Relaxed structures from a DFT study of interstitial Ta in MoSe2 (P63/mmc)

They can include metastable forms and reference structures, such as a clean host or a free molecule. Learned potentials proposed many of the starting structures, and made any amorphous part.

A periodic cell (Mo18Se36Ta, charge +1, atomic moments summing to 3.1 μB), relaxed in r2SCAN+rVV10:
55
Lattice="9.916 0 0 4.958 8.5875 0 0 0 13.0926" pbc="T T T"
Ta 3.294 1.92 0.425
Se 1.532 0.877 1.732
Se 8.272 0.961 1.743
Se 6.62 3.823 1.731
Se 9.921 3.814 1.731
Se 3.307 3.962 1.732
Se 4.97 6.675 1.739
Se 8.266 6.678 1.73
Se 11.566 6.675 1.732
Se 5.039 0.906 1.778
Mo 3.313 1.906 3.434
Mo 6.633 1.929 3.403
Mo 9.888 1.929 3.425
Mo 4.98 4.776 3.406
Mo 8.266 4.768 3.383
Mo 11.532 4.782 3.423
Mo 6.615 7.594 3.417
Mo 9.907 7.59 3.416
Mo 13.217 7.624 3.386
Se 4.972 0.945 5.051
Se 8.257 0.941 5.064
Se 1.654 0.953 5.052
Se 3.303 3.821 5.052
Se 6.629 3.824 5.061
Se 9.899 3.826 5.072
Se 4.949 6.676 5.065
Se 8.269 6.659 5.068
Se 11.579 6.683 5.068
Se 3.307 1.907 8.009
Se 6.65 1.923 8.024
Se 9.885 1.919 8.032
Se 4.989 4.792 8.025
Se 11.536 4.79 8.027
Se 6.601 7.603 8.028
Se 9.92 7.592 8.023
Se 8.263 4.773 8.077
Se 13.218 7.633 8.072
Mo 1.6 0.923 9.639
Mo 5.03 0.915 9.628
Mo 3.309 3.892 9.632
Mo 8.266 0.966 9.719
Mo 6.604 3.813 9.716
Mo 9.928 3.812 9.716
Mo 4.967 6.676 9.714
Mo 8.264 6.699 9.715
Mo 11.559 6.673 9.715
Se 3.325 1.905 11.095
Se 6.594 1.896 11.364
Se 9.929 1.897 11.368
Se 4.939 4.763 11.364
Se 8.26 4.773 11.373
Se 11.581 4.76 11.367
Se 6.602 7.649 11.365
Se 9.919 7.647 11.366
Se 13.216 7.63 11.375

A periodic cell (Mo18Se36Ta, atomic moments summing to 0.7 μB), relaxed in r2SCAN+rVV10:
{"group": "P-1", "cell": {"a": 9.916, "b": 9.916, "c": 13.093, "alpha": 90.0, "beta": 90.0, "gamma": 120.0}, "sites": [["Mo", "2i", 0.053, 0.7759, 0.2539], ["Mo", "2i", 0.056, 0.4435, 0.2543], ["Mo", "2i", 0.0563, 0.1128, 0.2544], ["Mo", "2i", 0.2695, 0.8855, 0.7403], ["Mo", "2i", 0.2764, 0.2242, 0.7461], ["Mo", "2i", 0.2765, 0.5526, 0.7454], ["Mo", "2i", 0.3847, 0.1145, 0.26], ["Mo", "2i", 0.3862, 0.7715, 0.2588], ["Mo", "2i", 0.3886, 0.444, 0.2545], ["Se", "2i", 0.0503, 0.7749, 0.6165], ["Se", "2i", 0.0546, 0.1104, 0.8735], ["Se", "2i", 0.055, 0.7775, 0.8729], ["Se", "2i", 0.0552, 0.4438, 0.619], ["Se", "2i", 0.0553, 0.1111, 0.6194], ["Se", "2i", 0.0554, 0.4446, 0.8729], ["Se", "2i", 0.2757, 0.8878, 0.3825], ["Se", "2i", 0.2758, 0.225, 0.384], ["Se", "2i", 0.2765, 0.5522, 0.3832], ["Se", "2i", 0.2782, 0.2228, 0.1275], ["Se", "2i", 0.2786, 0.5562, 0.1278], ["Se", "2i", 0.2804, 0.8918, 0.1331], ["Se", "2i", 0.3869, 0.1121, 0.6173], ["Se", "2i", 0.3872, 0.7752, 0.617], ["Se", "2i", 0.3878, 0.4434, 0.6188], ["Se", "2i", 0.388, 0.1087, 0.8669], ["Se", "2i", 0.3886, 0.4445, 0.873], ["Se", "2i", 0.3903, 0.7808, 0.8667], ["Ta", "1d", 0.5, 0, 0]]}

A periodic cell (Mo18Se36Ta, charge +2, net moment 3 μB), relaxed in HSE06:
55
Lattice="9.916 0 0 4.958 8.5875 0 0 0 13.0926" pbc="T T T"
Se 4.959 0.92 1.694
Se 3.305 3.787 1.692
Se 6.616 3.788 1.684
Se 9.917 3.78 1.708
Se 8.261 6.648 1.709
Se 11.573 6.649 1.712
Se 1.648 0.918 1.77
Se 8.27 0.918 1.765
Se 4.959 6.661 1.759
Mo 3.322 1.884 3.328
Mo 6.59 1.886 3.326
Mo 4.958 4.717 3.324
Mo 8.26 4.734 3.338
Mo 11.565 4.733 3.34
Mo 9.911 7.598 3.34
Mo 9.911 1.898 3.389
Mo 6.629 7.582 3.389
Mo 13.195 7.584 3.389
Se 1.677 0.935 4.994
Se 4.962 0.93 4.971
Se 8.24 0.935 4.996
Se 3.316 3.784 4.97
Se 6.604 3.782 4.969
Se 9.917 3.806 4.993
Se 4.958 6.621 4.995
Se 8.284 6.633 4.994
Se 11.547 6.633 4.995
Se 3.326 1.918 8.084
Se 6.589 1.918 8.085
Se 9.915 1.93 8.083
Se 4.957 4.745 8.085
Se 8.269 4.769 8.11
Se 11.558 4.767 8.109
Se 6.633 7.617 8.083
Se 9.912 7.621 8.107
Se 13.196 7.617 8.084
Mo 1.678 0.967 9.69
Mo 4.962 0.954 9.739
Mo 8.244 0.969 9.69
Mo 3.309 3.819 9.739
Mo 6.613 3.817 9.741
Mo 4.963 6.653 9.689
Mo 9.916 3.834 9.755
Mo 8.283 6.665 9.753
Mo 11.552 6.667 9.751
Se 9.915 1.89 11.32
Se 6.604 7.633 11.314
Se 13.226 7.633 11.309
Se 3.301 1.903 11.367
Se 6.612 1.903 11.37
Se 4.957 4.771 11.37
Se 8.257 4.763 11.395
Se 11.569 4.764 11.387
Se 9.914 7.631 11.385
Ta 4.957 8.569 13.086

A periodic cell (Mo18Se36Ta, charge +1, net moment 4 μB), relaxed in HSE06:
55
Lattice="9.916 0 0 4.958 8.5875 0 0 0 13.0926" pbc="T T T"
Se 4.966 0.965 1.707
Se 3.312 3.824 1.707
Se 6.611 3.822 1.705
Se 9.917 3.824 1.712
Se 8.267 6.682 1.712
Se 11.567 6.683 1.719
Se 1.642 0.952 1.772
Se 8.264 0.957 1.758
Se 4.957 6.684 1.756
Mo 3.323 1.921 3.34
Mo 8.263 4.774 3.348
Mo 11.568 4.765 3.349
Mo 6.597 1.919 3.358
Mo 9.904 1.941 3.393
Mo 4.956 4.756 3.358
Mo 6.633 7.61 3.393
Mo 9.906 7.64 3.351
Mo 13.2 7.624 3.394
Se 1.669 0.967 4.997
Se 4.959 0.966 4.988
Se 8.25 0.966 5.015
Se 3.31 3.817 4.99
Se 6.606 3.818 4.99
Se 9.917 3.845 5.003
Se 4.958 6.669 5.012
Se 8.284 6.671 5.007
Se 11.548 6.672 5
Se 3.325 1.915 8.086
Se 6.59 1.917 8.079
Se 9.915 1.919 8.074
Se 4.957 4.742 8.083
Se 8.267 4.769 8.096
Se 11.564 4.771 8.096
Se 6.624 7.621 8.071
Se 9.915 7.621 8.098
Se 13.204 7.62 8.089
Mo 4.968 0.948 9.736
Mo 1.673 0.963 9.692
Mo 8.24 0.978 9.693
Mo 3.305 3.823 9.738
Mo 6.611 3.813 9.738
Mo 9.917 3.832 9.728
Mo 4.969 6.647 9.693
Mo 8.276 6.668 9.729
Mo 11.551 6.666 9.746
Se 9.917 1.903 11.33
Se 6.609 7.631 11.328
Se 13.232 7.636 11.313
Se 3.307 1.904 11.368
Se 6.607 1.905 11.375
Se 4.957 4.763 11.374
Se 8.262 4.766 11.381
Se 11.561 4.763 11.379
Se 9.908 7.623 11.379
Ta 9.915 0 13.089

A periodic cell (Mo18Se36Ta, net moment 1 μB), relaxed in HSE06 with forces of up to 0.11 eV/Å left:
55
Lattice="9.916 0 0 4.958 8.5875 0 0 0 13.0926" pbc="T T T"
Ta 2.918 1.677 0.807
Se 0.92 0.537 1.195
Se 8.298 6.696 1.648
Se 5.078 0.934 1.652
Se 8.131 0.995 1.739
Se 6.629 3.826 1.677
Se 9.945 3.838 1.652
Se 3.342 3.922 1.654
Se 4.929 6.544 1.738
Se 11.591 6.69 1.661
Mo 9.919 1.901 3.231
Mo 6.61 7.64 3.228
Mo 8.285 4.784 3.297
Mo 11.578 4.806 3.31
Mo 9.956 7.622 3.309
Mo 13.198 7.616 3.333
Mo 3.488 2.011 3.38
Mo 6.614 2.016 3.423
Mo 5.052 4.716 3.42
Se 1.727 0.997 4.813
Se 8.335 0.979 4.949
Se 9.957 3.795 4.907
Se 5.023 6.726 4.944
Se 8.266 6.728 4.905
Se 5.03 0.929 5.022
Se 3.318 3.892 5.02
Se 6.721 3.88 5.05
Se 11.579 6.685 4.965
Se 6.625 1.916 8.131
Se 9.925 1.908 8.141
Se 4.973 4.781 8.132
Se 8.274 4.777 8.147
Se 11.565 4.779 8.133
Se 6.615 7.64 8.142
Se 9.925 7.626 8.132
Se 13.221 7.633 8.142
Se 3.31 1.911 8.161
Mo 5 0.941 9.764
Mo 1.644 0.95 9.79
Mo 8.272 0.964 9.774
Mo 6.621 3.823 9.778
Mo 9.931 3.822 9.78
Mo 3.315 3.861 9.764
Mo 4.968 6.684 9.775
Mo 8.275 6.691 9.78
Mo 11.57 6.679 9.777
Se 3.341 1.928 11.379
Se 6.621 1.907 11.412
Se 9.907 1.92 11.41
Se 4.963 4.78 11.411
Se 8.271 4.775 11.418
Se 11.576 4.776 11.421
Se 6.617 7.618 11.41
Se 9.926 7.635 11.419
Se 13.221 7.633 11.413

A periodic cell (Mo18Se36Ta, charge -3), relaxed in HSE06 with forces of up to 0.20 eV/Å left:
55
Lattice="9.916 0 0 4.958 8.5875 0 0 0 13.0926" pbc="T T T"
Se 1.587 0.788 1.303
Se 8.394 0.786 1.283
Se 6.624 3.928 1.445
Se 3.287 3.988 1.419
Se 9.929 3.768 1.519
Se 4.971 6.665 1.508
Se 8.315 6.691 1.487
Se 11.532 6.725 1.487
Se 4.997 1.141 1.646
Mo 2.942 2.033 2.902
Mo 7.051 1.964 2.928
Mo 9.936 1.734 3.041
Mo 4.941 4.819 3.149
Mo 8.259 4.78 3.108
Mo 11.579 4.818 3.102
Mo 6.639 7.612 3.115
Mo 13.227 7.635 3.115
Mo 9.922 7.682 3.105
Ta 4.978 1.767 4.292
Se 1.666 0.939 4.726
Se 9.932 3.737 4.68
Se 8.322 0.927 4.768
Se 3.297 3.825 4.764
Se 6.612 3.81 4.762
Se 4.971 6.711 4.769
Se 8.31 6.69 4.757
Se 11.542 6.728 4.759
Se 4.638 0.564 6.231
Se 6.596 1.917 8.309
Se 9.916 1.926 8.291
Se 3.296 1.953 8.349
Se 4.951 4.782 8.299
Se 8.259 4.789 8.29
Se 11.578 4.792 8.306
Se 6.626 7.65 8.287
Se 13.208 7.644 8.3
Se 9.947 7.566 8.422
Mo 1.654 0.97 9.943
Mo 8.263 0.975 9.933
Mo 6.618 3.833 9.936
Mo 9.919 3.843 9.927
Mo 4.968 6.702 9.921
Mo 4.964 0.972 9.971
Mo 3.294 3.852 9.97
Mo 8.255 6.675 9.969
Mo 11.596 6.663 9.997
Se 3.295 1.929 11.594
Se 6.618 1.929 11.584
Se 9.913 1.93 11.56
Se 4.969 4.8 11.565
Se 8.264 4.77 11.584
Se 11.551 4.767 11.609
Se 6.6 7.641 11.569
Se 9.913 7.641 11.614
Se 13.25 7.65 11.574

A periodic cell (Mo18Se36Ta, charge +5), relaxed in HSE06:
55
Lattice="9.916 0 0 4.958 8.5875 0 0 0 13.0926" pbc="T T T"
Ta 4.955 2.87 0.219
Se 4.946 0.802 1.569
Se 1.607 0.935 1.608
Se 8.292 0.937 1.603
Se 9.903 3.818 1.631
Se 3.162 3.89 1.574
Se 6.731 3.89 1.586
Se 4.952 6.722 1.601
Se 8.253 6.677 1.626
Se 11.56 6.679 1.606
Mo 3.285 1.9 3.183
Mo 6.6 1.898 3.176
Mo 4.941 4.771 3.175
Mo 9.902 1.908 3.262
Mo 8.276 4.784 3.267
Mo 11.525 4.789 3.26
Mo 6.6 7.627 3.26
Mo 9.906 7.59 3.258
Mo 13.199 7.623 3.25
Se 4.95 0.973 4.844
Se 3.316 3.808 4.845
Se 6.572 3.8 4.845
Se 1.672 0.969 4.881
Se 8.223 0.962 4.874
Se 9.91 3.817 4.923
Se 4.942 6.647 4.871
Se 8.255 6.683 4.923
Se 11.56 6.679 4.922
Se 9.916 1.897 8.238
Se 8.248 4.775 8.231
Se 11.585 4.781 8.23
Se 6.593 7.654 8.239
Se 9.922 7.659 8.234
Se 13.243 7.658 8.24
Se 3.312 1.922 8.269
Se 6.617 1.92 8.269
Se 4.963 4.79 8.268
Mo 1.65 0.964 9.896
Mo 4.97 0.952 9.899
Mo 8.282 0.961 9.901
Mo 3.299 3.848 9.897
Mo 6.629 3.84 9.901
Mo 9.923 3.827 9.86
Mo 4.963 6.712 9.903
Mo 8.264 6.7 9.864
Mo 11.586 6.703 9.87
Se 3.301 1.918 11.546
Se 9.923 1.929 11.51
Se 8.289 4.795 11.5
Se 11.548 4.795 11.503
Se 6.623 7.645 11.514
Se 9.917 7.619 11.506
Se 13.215 7.641 11.531
Se 6.625 1.911 11.56
Se 4.957 4.797 11.56

A periodic cell (Mo18Se36Ta, charge -2, net moment 3 μB), relaxed in HSE06:
55
Lattice="9.916 0 0 4.958 8.5875 0 0 0 13.0926" pbc="T T T"
Se 8.268 0.933 1.544
Se 1.687 0.978 1.484
Se 4.958 0.974 1.496
Se 3.318 3.809 1.506
Se 6.62 3.81 1.517
Se 9.911 3.81 1.507
Se 4.946 6.687 1.543
Se 8.273 6.666 1.485
Se 11.611 6.695 1.554
Mo 6.583 1.894 3.135
Mo 9.964 1.886 3.125
Mo 4.952 4.733 3.138
Mo 11.58 4.721 3.125
Mo 6.649 7.676 3.106
Mo 9.885 7.668 3.112
Mo 3.315 1.912 3.154
Mo 8.259 4.765 3.157
Mo 13.24 7.638 3.199
Se 1.676 0.957 4.794
Se 4.962 0.953 4.796
Se 3.31 3.821 4.802
Se 6.621 3.804 4.778
Se 9.927 3.794 4.765
Se 8.265 6.703 4.761
Se 8.29 1.057 4.873
Se 5.183 6.605 4.88
Se 11.32 6.559 4.908
Ta 13.2 7.505 6.039
Se 3.298 1.905 8.259
Se 6.612 1.898 8.271
Se 9.888 1.892 8.273
Se 4.943 4.793 8.266
Se 8.246 4.763 8.268
Se 11.554 4.794 8.263
Se 6.577 7.62 8.271
Se 9.927 7.611 8.267
Se 13.203 7.654 8.437
Mo 4.958 0.944 9.898
Mo 1.646 0.956 9.897
Mo 3.292 3.829 9.895
Mo 6.584 3.809 9.905
Mo 9.919 3.81 9.902
Mo 8.254 6.69 9.904
Mo 8.252 1.038 9.977
Mo 5.011 6.644 9.975
Mo 11.499 6.642 9.975
Se 3.299 1.909 11.518
Se 8.248 4.765 11.521
Se 6.56 1.928 11.567
Se 9.944 1.926 11.566
Se 4.942 4.731 11.564
Se 11.554 4.731 11.566
Se 9.873 7.642 11.569
Se 13.209 7.633 11.568
Se 6.63 7.652 11.566

A periodic cell (Mo18Se36Ta, charge +1), relaxed in HSE06 with forces of up to 0.10 eV/Å left:
55
Lattice="9.916 0 0 4.958 8.5875 0 0 0 13.0926" pbc="T T T"
Ta 0.126 0.151 0.604
Se 2.077 1.133 1.451
Se 4.888 6.52 1.546
Se 8.024 1.004 1.572
Se 3.377 3.847 1.741
Se 6.62 3.837 1.692
Se 9.948 3.798 1.686
Se 8.291 6.694 1.673
Se 11.523 6.662 1.663
Se 5.002 1.019 1.756
Mo 9.98 1.751 3.192
Mo 13.186 7.647 3.24
Mo 6.584 7.773 3.193
Mo 8.248 4.762 3.315
Mo 11.607 4.787 3.321
Mo 9.933 7.653 3.324
Mo 3.381 1.982 3.433
Mo 6.609 1.998 3.4
Mo 5.025 4.758 3.383
Se 1.667 0.975 4.932
Se 8.331 0.964 4.903
Se 9.94 3.743 4.87
Se 8.215 6.728 4.881
Se 11.598 6.704 4.94
Se 5.003 6.777 4.879
Se 5.01 0.956 5.036
Se 3.335 3.9 5.03
Se 6.666 3.87 5.037
Se 3.297 1.903 8.22
Se 6.609 1.911 8.216
Se 4.961 4.766 8.217
Se 11.545 4.773 8.247
Se 6.622 7.633 8.248
Se 9.909 7.61 8.245
Se 13.203 7.621 8.222
Se 9.922 1.919 8.254
Se 8.289 4.785 8.256
Mo 8.252 0.945 9.849
Mo 4.95 6.678 9.85
Mo 1.665 0.956 9.881
Mo 4.963 0.954 9.854
Mo 3.304 3.821 9.854
Mo 6.623 3.822 9.862
Mo 9.921 3.823 9.913
Mo 8.267 6.686 9.906
Mo 11.571 6.679 9.892
Se 9.891 1.845 11.528
Se 3.328 1.919 11.487
Se 6.605 1.906 11.489
Se 4.957 4.764 11.488
Se 8.25 4.767 11.53
Se 11.583 4.768 11.522
Se 6.55 7.639 11.534
Se 9.92 7.644 11.519
Se 13.252 7.647 11.509

A periodic cell (Mo18Se36Ta, charge +1, net moment 2 μB), relaxed in HSE06 with forces of up to 0.13 eV/Å left:
55
Lattice="9.916 0 0 4.958 8.5875 0 0 0 13.0926" pbc="T T T"
Se 4.959 0.956 1.69
Se 3.302 3.825 1.69
Se 6.618 3.826 1.683
Se 9.916 3.815 1.71
Se 8.258 6.686 1.711
Se 11.574 6.687 1.712
Se 1.632 0.948 1.768
Se 8.286 0.949 1.761
Se 4.961 6.706 1.76
Mo 3.319 1.919 3.324
Mo 6.594 1.919 3.321
Mo 4.956 4.755 3.323
Mo 8.262 4.772 3.34
Mo 11.564 4.771 3.341
Mo 9.912 7.635 3.341
Mo 9.911 1.936 3.397
Mo 6.631 7.618 3.398
Mo 13.196 7.621 3.395
Se 1.678 0.973 4.998
Se 4.961 0.968 4.967
Se 8.238 0.971 4.999
Se 3.313 3.818 4.968
Se 6.604 3.816 4.965
Se 9.916 3.848 4.999
Se 4.957 6.656 5
Se 8.288 6.669 5
Se 11.545 6.671 5
Se 3.322 1.915 8.089
Se 6.557 1.929 8.068
Se 9.923 1.935 8.099
Se 4.952 4.707 8.067
Se 8.258 4.765 8.122
Se 11.566 4.776 8.119
Se 6.633 7.623 8.103
Se 9.921 7.619 8.118
Se 13.237 7.637 8.12
Mo 1.695 0.983 9.705
Mo 4.956 0.958 9.747
Mo 8.188 1.049 9.69
Mo 3.314 3.808 9.749
Mo 6.586 3.801 9.75
Mo 4.998 6.555 9.694
Mo 9.915 3.847 9.758
Mo 8.289 6.66 9.758
Mo 11.56 6.67 9.755
Se 9.907 1.905 11.317
Se 6.605 7.624 11.313
Se 13.26 7.654 11.285
Se 3.303 1.902 11.385
Se 6.586 1.91 11.402
Se 4.951 4.739 11.408
Se 8.249 4.759 11.396
Se 11.573 4.773 11.389
Se 9.924 7.628 11.387
Ta 4.958 8.585 13.057

A periodic cell (Mo18Se36Ta, charge -1, net moment 2 μB), relaxed in HSE06 with forces of up to 0.17 eV/Å left:
55
Lattice="9.916 0 0 4.958 8.5875 0 0 0 13.0926" pbc="T T T"
Se 8.358 0.824 1.341
Se 1.593 0.823 1.358
Se 3.296 4.002 1.404
Se 6.622 3.956 1.42
Se 9.933 3.798 1.5
Se 4.951 6.695 1.534
Se 8.34 6.731 1.562
Se 11.493 6.749 1.561
Se 4.974 1.108 1.808
Mo 2.935 2.117 2.949
Mo 7.015 2.06 2.962
Mo 9.926 1.81 3.065
Mo 8.265 4.767 3.114
Mo 11.582 4.798 3.113
Mo 4.942 4.831 3.166
Mo 6.62 7.613 3.155
Mo 13.208 7.641 3.158
Mo 9.911 7.631 3.295
Ta 4.962 1.911 4.413
Se 9.927 3.754 4.717
Se 1.648 0.963 4.754
Se 8.314 0.969 4.779
Se 3.312 3.862 4.85
Se 6.609 3.86 4.835
Se 8.211 6.587 4.811
Se 11.619 6.617 4.808
Se 4.952 6.717 4.802
Se 4.868 0.134 5.88
Se 3.312 1.917 8.271
Se 6.604 1.92 8.269
Se 9.916 1.926 8.263
Se 4.956 4.785 8.261
Se 8.257 4.794 8.269
Se 11.576 4.792 8.274
Se 6.624 7.645 8.266
Se 13.207 7.647 8.269
Se 9.925 7.565 8.42
Mo 1.662 0.97 9.902
Mo 4.963 0.97 9.924
Mo 8.264 0.973 9.902
Mo 3.306 3.828 9.904
Mo 6.616 3.832 9.902
Mo 9.919 3.843 9.898
Mo 4.962 6.703 9.891
Mo 8.243 6.673 9.957
Mo 11.602 6.67 9.964
Se 3.304 1.922 11.546
Se 6.612 1.926 11.545
Se 9.918 1.929 11.524
Se 4.959 4.792 11.52
Se 6.588 7.65 11.546
Se 13.249 7.655 11.548
Se 8.259 4.761 11.557
Se 11.57 4.757 11.559
Se 9.916 7.647 11.582

A periodic cell (Mo18Se36Ta, charge -1), relaxed in HSE06:
55
Lattice="9.916 0 0 4.958 8.5875 0 0 0 13.0926" pbc="T T T"
Se 1.602 0.81 1.333
Se 8.351 0.81 1.326
Se 3.289 4.021 1.427
Se 9.918 3.775 1.527
Se 6.603 3.977 1.452
Se 4.955 6.714 1.528
Se 8.349 6.724 1.585
Se 11.486 6.74 1.584
Se 4.982 1.109 1.889
Mo 2.899 2.101 2.94
Mo 7.064 2.057 2.97
Mo 9.935 1.744 3.071
Mo 8.245 4.77 3.136
Mo 11.58 4.788 3.134
Mo 4.932 4.88 3.172
Mo 6.626 7.63 3.159
Mo 13.213 7.642 3.163
Mo 9.91 7.608 3.346
Ta 4.973 1.951 4.32
Se 9.916 3.719 4.702
Se 1.665 0.961 4.771
Se 8.308 0.955 4.798
Se 3.298 3.881 4.834
Se 6.597 3.884 4.833
Se 8.201 6.586 4.827
Se 11.63 6.603 4.826
Se 4.959 6.743 4.821
Se 4.908 0.165 5.813
Se 3.314 1.918 8.266
Se 6.608 1.921 8.268
Se 9.917 1.925 8.258
Se 4.956 4.787 8.258
Se 8.259 4.791 8.264
Se 11.573 4.789 8.268
Se 6.623 7.644 8.261
Se 13.206 7.646 8.264
Se 9.922 7.569 8.393
Mo 1.663 0.969 9.895
Mo 4.965 0.965 9.913
Mo 8.264 0.972 9.897
Mo 3.305 3.831 9.9
Mo 6.616 3.833 9.899
Mo 9.918 3.84 9.895
Mo 4.961 6.703 9.888
Mo 8.245 6.672 9.946
Mo 11.595 6.67 9.95
Se 3.307 1.921 11.538
Se 6.611 1.924 11.539
Se 9.92 1.926 11.52
Se 4.958 4.791 11.519
Se 6.593 7.648 11.537
Se 13.242 7.651 11.54
Se 8.259 4.762 11.554
Se 11.569 4.759 11.554
Se 9.915 7.645 11.572

A periodic cell (Mo18Se36Ta, net moment 3 μB), relaxed in HSE06:
55
Lattice="9.916 0 0 4.958 8.5875 0 0 0 13.0926" pbc="T T T"
Ta 2.994 1.772 0.66
Se 1.113 0.621 1.433
Se 5.1 0.922 1.648
Se 8.197 0.966 1.733
Se 6.63 3.827 1.738
Se 9.93 3.822 1.7
Se 3.357 3.995 1.664
Se 4.94 6.612 1.74
Se 8.276 6.677 1.703
Se 11.582 6.691 1.713
Mo 9.877 1.906 3.322
Mo 8.287 4.775 3.345
Mo 6.598 7.581 3.335
Mo 9.921 7.628 3.347
Mo 6.623 1.932 3.395
Mo 3.485 2.025 3.366
Mo 4.996 4.771 3.407
Mo 11.57 4.784 3.351
Mo 13.214 7.627 3.364
Se 1.744 1.002 4.846
Se 4.997 0.936 5.014
Se 8.294 0.961 5.002
Se 6.67 3.84 5.023
Se 9.943 3.809 4.97
Se 3.311 3.87 5.022
Se 4.979 6.703 5.012
Se 8.281 6.692 4.974
Se 11.565 6.683 4.987
Se 3.309 1.91 8.113
Se 6.64 1.916 8.098
Se 9.92 1.905 8.116
Se 4.983 4.791 8.097
Se 8.268 4.772 8.125
Se 11.547 4.781 8.098
Se 6.612 7.638 8.116
Se 9.918 7.612 8.097
Se 13.219 7.631 8.123
Mo 5.009 0.932 9.71
Mo 3.312 3.874 9.707
Mo 1.643 0.949 9.753
Mo 8.273 0.96 9.754
Mo 6.615 3.819 9.751
Mo 9.927 3.815 9.756
Mo 4.968 6.685 9.753
Mo 8.269 6.69 9.754
Mo 11.562 6.675 9.75
Se 3.365 1.941 11.284
Se 6.613 1.899 11.381
Se 9.916 1.911 11.394
Se 4.954 4.776 11.379
Se 8.264 4.77 11.392
Se 11.578 4.768 11.386
Se 6.614 7.628 11.391
Se 9.92 7.639 11.386
Se 13.215 7.628 11.388

A periodic cell (Mo18Se36Ta, charge +4, net moment 1 μB), relaxed in DD-RSH-CAM:
55
Lattice="9.916 0 0 4.958 8.5875 0 0 0 13.0926" pbc="T T T"
Se 1.717 0.909 1.648
Se 4.945 0.921 1.64
Se 8.199 0.978 1.599
Se 3.296 3.786 1.629
Se 6.608 3.792 1.62
Se 9.915 3.813 1.628
Se 5.013 6.597 1.631
Se 8.288 6.635 1.643
Se 11.544 6.638 1.632
Mo 9.909 1.885 3.237
Mo 13.213 7.597 3.224
Mo 3.313 1.892 3.272
Mo 6.581 1.89 3.26
Mo 4.947 4.71 3.262
Mo 8.251 4.728 3.277
Mo 11.568 4.732 3.274
Mo 6.639 7.575 3.292
Mo 9.912 7.603 3.284
Se 1.646 0.928 4.898
Se 4.958 0.938 4.922
Se 8.262 0.921 4.872
Se 3.307 3.789 4.923
Se 6.594 3.779 4.918
Se 9.914 3.766 4.903
Se 4.946 6.644 4.891
Se 8.274 6.636 4.932
Se 11.597 6.662 4.902
Se 6.6 1.915 8.146
Se 3.278 1.89 8.176
Se 9.928 1.907 8.187
Se 4.96 4.785 8.175
Se 8.28 4.772 8.162
Se 11.565 4.762 8.156
Se 6.612 7.629 8.205
Se 9.915 7.612 8.158
Se 13.227 7.623 8.181
Mo 4.962 0.948 9.795
Mo 8.235 0.976 9.787
Mo 3.305 3.819 9.805
Mo 6.622 3.823 9.802
Mo 9.927 3.84 9.818
Mo 4.964 6.666 9.841
Mo 8.291 6.662 9.82
Mo 11.56 6.659 9.807
Mo 1.661 0.955 9.852
Se 3.329 1.913 11.446
Se 6.586 1.916 11.436
Se 9.864 1.951 11.448
Se 11.578 4.764 11.45
Se 9.928 7.63 11.439
Se 13.157 7.643 11.43
Se 4.958 4.739 11.45
Se 8.265 4.759 11.459
Se 6.671 7.578 11.48
Ta 4.954 8.568 13.091

A periodic cell (Mo18Se36Ta, charge +3, net moment 2 μB), relaxed in DD-RSH-CAM:
55
Lattice="9.916 0 0 4.958 8.5875 0 0 0 13.0926" pbc="T T T"
Se 1.684 0.934 1.705
Se 4.956 0.919 1.67
Se 8.23 0.948 1.691
Se 3.302 3.785 1.665
Se 6.615 3.787 1.654
Se 9.917 3.798 1.671
Se 4.968 6.615 1.689
Se 8.277 6.641 1.674
Se 11.561 6.643 1.674
Mo 3.323 1.886 3.305
Mo 6.585 1.889 3.302
Mo 9.91 1.895 3.319
Mo 4.956 4.711 3.298
Mo 8.256 4.731 3.308
Mo 11.568 4.734 3.31
Mo 6.628 7.582 3.325
Mo 9.914 7.6 3.313
Mo 13.203 7.588 3.316
Se 1.663 0.928 4.943
Se 8.252 0.928 4.94
Se 3.314 3.784 4.949
Se 6.602 3.781 4.949
Se 4.957 6.633 4.942
Se 4.961 0.931 4.951
Se 9.915 3.788 4.951
Se 8.269 6.64 4.956
Se 11.573 6.647 4.953
Se 3.302 1.905 8.126
Se 6.605 1.911 8.123
Se 9.917 1.918 8.137
Se 4.958 4.764 8.127
Se 8.272 4.77 8.131
Se 11.558 4.767 8.13
Se 6.622 7.623 8.138
Se 9.912 7.62 8.128
Se 13.21 7.623 8.136
Mo 1.671 0.963 9.762
Mo 4.96 0.951 9.766
Mo 8.247 0.97 9.753
Mo 3.306 3.818 9.769
Mo 6.617 3.82 9.771
Mo 9.917 3.839 9.781
Mo 4.964 6.656 9.759
Mo 8.287 6.662 9.778
Mo 11.55 6.664 9.774
Se 3.313 1.909 11.404
Se 6.598 1.91 11.405
Se 9.908 1.933 11.39
Se 4.957 4.754 11.408
Se 8.258 4.763 11.425
Se 11.571 4.766 11.414
Se 6.643 7.607 11.389
Se 9.917 7.632 11.409
Se 13.19 7.617 11.373
Ta 4.954 8.567 13.088
